Simulation summary

We ran GGA-PBE on trigonal GaAlNP (P3m1) (+2.4% [11-20] uniaxial strain) and found that its strain energy per atom is 3.423 meV/atom and its stress along the uniaxial loading direction (positive for tension) is 2.858 GPa.
When monoclinic NbTi3Si2Ge2 (Pm) (+3% isotropic strain within the (001) plane) is calculated with r2SCAN+D3(BJ), the density of states at the Fermi energy is 0.567 states/eV per atom.
When PdNi2 (Immm) (no spin) is calculated with r²SCAN (remark: doubtful), the density of states within about 0.4 eV of the Fermi energy is 1.987 states/eV per atom.
We ran GGA-PBE on cubic Li2AgTl (Fm-3m) (lattice parameters set to Li2AgSn values) and found that its density of states within about 0.2 eV of the Fermi energy is 0.309 states/eV per atom, its Fermi-surface average of v_F is 10.81 10⁵ m/s, its Hill shear modulus is 19.04 GPa, its polycrystalline Young's modulus (Hill) is 49.46 GPa, its C11 is 51.99 GPa and its C12 is 35.48 GPa.
When beta-SiBr4 (+1.5% strain along [001], no Poisson relaxation) is calculated with rev-vdW-DF2, the calculated band gap is 3.8 eV.
We ran r2SCAN+rVV10 on Ga2AlNP2 (P3m1) (on the lattice of In2AlNP2) and found that its calculated band gap is 0.0 eV.
We ran PET-OMAD-S (machine-learned potential) on Ge3Si3N8 (Cc) (+1% biaxial strain in the (100) plane) and found that its volume per atom is 12 Å^3/atom.
When CuPt-ordered In2PAs is calculated with GGA-PBE, the lowest optical-branch frequency at the BZ center (negative for an imaginary mode) is 47.54 cm-1.
When Ba2PbHfO6 (Fm-3m) is calculated with PW91, the volume per atom is 16 Å^3/atom.
We ran GGA-PBEsol on monoclinic Cs2Cu2Cl3Br3 (Cm) (+0.8% [010] uniaxial strain) and found that its cell parameter a is 12.56 Å, its length of lattice vector b is 7.272 Å, its cell length c is 6.173 Å, its density is 4.355 g/cc, its average nearest-neighbor distance ⟨d_NN⟩ is 2.600 Å and its minimum first-shell distance around Cl is 2.274 Å.
When a sheet of MoSeTe is calculated with LAK, the formation enthalpy is -0.4 eV/atom.
When rhombohedral InAlZnO4 (R3m) (+2% biaxial strain parallel to (0001), zero out-of-plane strain) is calculated with GGA-PBE, the strain energy per atom is 9.731 meV/atom and the mean in-plane stress σ_∥ (positive = tensile) is 6.638 GPa.
We ran PET-OMat-S (machine-learned potential) on CsCl-type RuTi and found that its Hill shear modulus is 108.6 GPa, its polycrystalline Young's modulus (Hill) is 277.1 GPa, its C11 is 400.7 GPa, its C12 is 109.2 GPa, its C44 is 89.02 GPa and its Poisson's ratio from the Hill-averaged bulk and shear moduli is 0.276.
When monoclinic Ga5AlP5As (Cm) (+1% biaxial strain parallel to (001), zero out-of-plane strain) is calculated with HSE06@PBE, the calculated minimum vertical band gap is 1.656 eV.
We ran PBE0 on monoclinic ZnCr2O2Se2 (Cm) (magnetic moments reversed on every other (010) plane) and found that its magnetic moment per atom is 0.0 Bohr magnetons per atom.
We ran GW (G₀W₀@PBE) on Sc2InN3 (P-3m1) and found that its calculated band gap is 2.0 eV.
We ran r²SCAN on an isolated sheet of RbNbCl6 and found that its electron affinity χ is 5.5 eV.
We ran SevenNet-0 (machine-learned potential) on rhombohedral LuYO2F2 (R3m) and found that its B_0 is 136 GPa.
We ran EAM (force field) on L1₀-ordered AuAg (-1.5% [100] uniaxial strain) and found that its volume per atom is 17 Å^3/atom.
When orthorhombic FeCoB (Amm2) (+1.5% [100] uniaxial strain) is calculated with GGA-PBE, the density of states within about 0.4 eV of the Fermi energy is 0.881 states/eV per atom, the near-E_F spin polarization is -36.70 %, the largest on-site spin moment is 2.233 Bohr magnetons, the strain energy per atom is 1.558 meV/atom and the stress along the uniaxial loading direction (positive for tension) is 4.023 GPa.
We ran GGA-PBE on monoclinic Ge13Si3 (Cm) and found that its volume per atom is 23 Å^3/atom.
When monoclinic Pb5GeSi2 (Cm) is calculated with GGA-PBE, the density of states within about 0.2 eV of the Fermi energy is 0.210 states/eV per atom.
When orthorhombic HfZrO4 (Pmn2_1) (P = 20 GPa) is calculated with r²SCAN, the cell parameter a is 3.178 Å, the length of lattice vector b is 9.450 Å, the cell length c is 4.611 Å, the density is 8.003 g/cc, the average nearest-neighbor distance ⟨d_NN⟩ is 2.032 Å and the mean bond length between the Zr site and its 6 nearest neighbours is 2.055 Å.
When trigonal InGaSSe (P-3m1) (+3.6% isotropic strain within the (0001) plane) is calculated with PET-MAD-S 1.6+D3(BJ) (machine-learned potential), the lowest optical-branch frequency at the BZ center (negative for an imaginary mode) is 22.14 cm-1.
We ran vdW-DF2 on wurtzite GaN (P63mc) (-0.75% biaxial strain in the (0001) plane) and found that its volume per atom is 12 Å^3/atom. When unstrained GaN (P63mc) is measured, the volume is 11.52 Å³/atom (diffraction).
We ran PBE+D3(BJ) on Td-WTe2 and found that its cell parameter a is 3.489 Å, its length of lattice vector b is 6.268 Å, its cell length c is 13.56 Å, its density is 9.831 g/cc and its average nearest-neighbor distance ⟨d_NN⟩ is 2.747 Å. In experiments on it, a = 6.282, b = 3.496 Å (orthorhombic Td, (literature setting, quoted experimental lattice constant, on the paper's own axes) and the density is 9.43 g/cm³.
When hexagonal YN (P6_3/mmc) (initially NiAs-type) is calculated with r²SCAN (remark: doubtful: it includes the strain energy of another functional's geometry), the energy relative to the rock-salt phase is 360.2 meV/atom.
When alpha-Si3N4 (+1.5% [1-100] uniaxial strain) is calculated with MACE-MPA-0+D3(BJ) (machine-learned potential), the volume per atom is 11 Å^3/atom. In experiments on unstrained Si3N4 (P31c), the volume is 10.49 Å³/atom (diffraction).
When an isolated sheet of VSe2 (-1.5% uniaxial strain along the shortest lattice vector) is calculated with GGA-PBEsol, the density of states within about 0.2 eV of the Fermi energy is 0.554 states/eV per atom, the near-E_F spin polarization is -12.27 %, the largest on-site spin moment is 0.586 Bohr magnetons, the strain energy per atom is 1.857 meV/atom and the uniaxial stress as force per unit width (positive for tension) is -1.162 N/m.
We ran PBE0@PBE on tetragonal TlAlSe2 (I4/mcm) and found that its calculated band gap is 1.4 eV.
We ran r²SCAN on Ta2MoC3 (C2/m) (+1.5% uniaxial strain along [001]) and found that its maximum distance from Ta to its first-shell neighbors is 2.262 Å and its average strain perpendicular to the loading direction is -0.378 %.
We ran r2SCAN+rVV10 on beta-H2CoO2 (-1% isotropic strain within the (0001) plane) and found that its magnetic moment per atom is 0.6 Bohr magnetons per atom.